First-principles data

Hg5SSeTe3 (R3m), -1% uniaxial strain along [0001] | PBEsol (remark: without LO-TO splitting) | highest phonon wavenumber at q = 0 (without LO–TO splitting) 242 1/cm
NbOI2 (C2, no. 5) | r²SCAN+D3(BJ) | volume 27.3 Å³ per atom
TiGeO4 (I-4m2), +2% biaxial strain in the (001) plane, other dimensions held | GLLB-SC | calculated minimum direct band gap 4.612 eV
CaAgZnSi2 (I-4m2, no. 119), biaxially strained by +3% in the (001) plane | r2SCAN (remark: doubtful) | elastic strain energy 14.72 meV/atom
Mg2Y (Fd-3m, no. 227) | MS2 | volume 25.8 Å³ per atom; vs measured: Mg2Y (P63/mmc): volume = 25.65 Å³/atom (diffraction)
MgMn3AuSn (R3m, no. 160) | SevenNet-0 (machine-learned potential) (remark: not the ground state; doubtful: it relaxed to a cell whose proportions differ from the given one's by over 8%) | volume 17.8 Å³ per atom
YAl2 (P6/mmm, no. 191), biaxially strained by +2% in the (0001) plane | TPSS (remark: doubtful) | elastic strain energy 7.547 meV/atom
Mn2AuGe (P4/mmm, no. 123) | AM05 | magnetic moment 1.32 Bohr magnetons per atom
ordered Hf0.75Zr0.25O2 (P2/m, no. 10) | PBEsol | formation enthalpy -3.60 eV/atom
GeSi2 (P-3m1), -3% biaxial strain in the (0001) plane | PBEsol | volume 19.9 Å³ per atom
SrVNiAs2 (I-4m2, no. 119) | r2SCAN | transverse elastic wave velocity in the polycrystal 2.342 km s⁻¹ | Debye temperature (elastic) 288.1 K
Y3Sc2AlN6 (Cmmm, no. 65) | PET-OMAD-S (machine-learned potential) | lowest zone-centre optic mode frequency (negative when imaginary) -286.4 1/cm